Calculated properties

| Crystal | Symmetry | System | Functional | Remark | Result | expt. |
|---|---|---|---|---|---|---|
| Ba5Zn3Cd3 | No. 187 | - | PET-OMat-S (machine-learned potential) | - | G_VRH 7.04 GPa; Young's modulus E in the Hill approximation 18.79 GPa; c11 27.25 GPa; c12 14.55 GPa; c13 12.08 GPa; c33 40.34 GPa | - |
| Y2PtSi | Amm2 | - | TASK | - | DOS near EF (about ±0.2 eV) 0.505 states/eV per atom; mean carrier speed at the Fermi energy 3.641 10⁵ m/s | - |
| Bi3Te2S | No. 164 | Se(Te) center (6-fold site), 6.25% Se substitution | HSE06+D3(BJ) | - | theoretical electronic gap between occupied and empty levels 0.039 eV | - |
| Sc2MnTeO8 | No. 65 | Nb(Te) center, 1 of 4 replaced | DFT (PBEsol) | - | theoretical largest gap near EF 0.245 eV; theoretical electronic gap between occupied and empty levels 0.000 eV | - |
| InB3N4 | P3m1 | (11-20) surface, 4.1 Å film | r2SCAN+SOC | - | E_vac − E_VBM 5.11 eV | - |
| InGa3Al2As6 | P1 | neutral As vacancy (site 6 of 6), 24-atom cell | HSE06 hybrid DFT | doubtful | net spin magnetisation per cell 0.000 μB; maximum spin magnetic moment on a single atom 0.000 μB | - |
| RuTlOCl4 | - | V(Tl)^0 center in a sheet, relative to the pure elements, supercell of 28 atoms | DFT-LDA | doubtful: it includes the strain energy of another functional's geometry | defect formation energy 2.63 eV | - |
| AlB3P3As | Pm | neutral As vacancy, 32-atom cell, from the pure elements | DFT (PBEsol) | - | defect formation energy 2.24 eV | - |
| Rh3PtAl4(110) slab | No. 123 | 10.4 Å slab | DFT (PBEsol) | - | DOS near EF (about ±0.2 eV) 0.393 states/eV per atom | - |
| CaIn3Bi2 | C2/c | - | DFT (PBEsol) | - | DOS near EF (about ±0.4 eV) 0.450 states/eV per atom | - |
| ordered Mg0.5Hg0.25Zn0.25S | No. 121 | - | PET-OMat-S+D3(BJ) (machine-learned potential) | - | minimum optical phonon frequency ω_min at the Γ point (imaginary modes negative) 48.03 1/cm | - |
| Cs2MgH4 | No. 139 | O(i)^0 center, 63-atom host supercell | GW (G₀W₀@r2SCAN) | - | theoretical largest gap near EF 5.163 eV; theoretical electronic gap between occupied and empty levels 5.163 eV | - |
| ScCuSnS3 | P21/m | neutral Sn interstitial, 36-atom cell, from the pure elements | DFT-LDA | doubtful: it includes the strain energy of another functional's geometry | defect formation energy 1.19 eV | - |
| Li8Ba2BiSb3 | No. 6 | - | DFT-LDA | doubtful: it includes the strain energy of another functional's geometry | enthalpy of formation -0.83 eV atom⁻¹ | - |
| ordered Ga0.5Al0.5As0.75Sb0.25 | No. 156 | V(As)^0 center (next to 1 Al and 3 Ga), 32-atom host supercell | r2SCAN meta-GGA | - | theoretical electronic gap between occupied and empty levels 0.000 eV | - |
| RbAg3Se2 | No. 12 | - | r2SCAN meta-GGA | - | mean atomic volume 25.1 Å³/atom | volume 24.75 Å³/atom (diffraction) |
| Nb4VC2N3 | No. 38 | Vac(V)^0 center, relative to the pure elements, supercell of 50 atoms | DFT (PBEsol) | - | defect formation energy 4.90 eV | - |
| AsSeCl | No. 12 | As(Se)^0 center, relative to the pure elements, supercell of 36 atoms | DFT-LDA | doubtful: it includes the strain energy of another functional's geometry | defect formation energy 1.13 eV | - |
| ZrNb3Ta2Au4 | No. 38 | - | r2SCAN meta-GGA | - | ρ 13.96 g/cm³; nearest-neighbor distance averaged over all atoms 2.845 Å; length of lattice vector a 4.837 Å; unit-cell parameter b 4.839 Å; cell parameter along the c axis 15.44 Å; average distance from Nb to its 14 nearest neighbors 3.057 Å | - |
| Sc4SnC2Se | No. 187 | V(C)^0 center, 32-atom host supercell | DFT (PBEsol) | - | DOS near EF (about ±0.4 eV) 0.363 states/eV per atom | - |
| LaBiAl2O6 | Imm2 | Si substituting for Bi, 1 in 4 | r2SCAN meta-GGA | - | net spin magnetisation per cell 1 μB | - |
| CaPdBi(110) slab | No. 216 | 7.1 Å slab | DFT (PBEsol) | - | WF 3.66 eV | - |
| ordered In0.25Ga0.25Al0.5P | No. 121 | V(P)^0 center, relative to the pure elements, supercell of 40 atoms | r2SCAN meta-GGA | - | defect formation energy 4.02 eV | - |
| NiAs-type baria | No. 194 | Lu(Ba) center, 4.17% Lu substitution | DFT (PBEsol) | doubtful | net spin magnetisation per cell 0.234 μB; maximum spin magnetic moment on a single atom 0.005 μB | - |
| ordered Hg0.4Zn0.6Te | No. 8 | Hg(Te)^0 center (site 3 of 5), relative to the pure elements, supercell of 30 atoms | r2SCAN+SOC | doubtful: it includes the strain energy of another functional's geometry | defect formation energy 2.93 eV | - |
| Zr2AuGe2 | No. 127 | Sc(Zr) center, 1 of 12 replaced | r2SCAN meta-GGA | - | DOS near EF (about ±0.4 eV) 0.374 states/eV per atom | - |
| ordered GaTeBr0.5I0.5 | No. 8 | V(Br)^0 center, relative to the pure elements, supercell of 36 atoms | MACE-MPA-0+D3(BJ) (machine-learned potential) | - | defect formation energy 2.50 eV | - |
| TiRuFeAl(110) slab | No. 216 | 8.4 Å slab | MACE-MPA-0 (machine-learned potential) | - | surface formation energy 2.24 J m⁻² | - |
| Co3PdNi2 | No. 123 | - | HISS | - | magnetization M 1.28 μB per atom | - |
| Ga3Al2SbN3As3(10-10) slab | No. 157 | 15.4 Å slab | DFT-LDA | doubtful: it includes the strain energy of another functional's geometry | surface formation energy -0.36 J m⁻² | - |
| BiIn2SbTe6 | No. 6 | two-dimensional crystal, thickness 1 layer | DFT-LDA | doubtful | E_vac − E_VBM 5.19 eV | - |
| HfTa3C3 | No. 160 | Nb(Ta) center (site 3 of 3), 1 of 12 replaced | DFT (PBEsol) | - | substitution energy 0.08 eV | - |